First-principles data

crystal; space group; case; functional; V/N [Å³ per atom]; experiment
Zn5Pb2S4Se3; R3m, No. 160; -; PET-MAD-S 1.6 (machine-learned potential); 24.5; -
ZrPo; P63/mmc, No. 194; +1.5% strain applied along the [1-100] axis; MS1; 25.6; unstrained ZrPo (P63/mmc): volume = 24.30 Å³/atom (diffraction)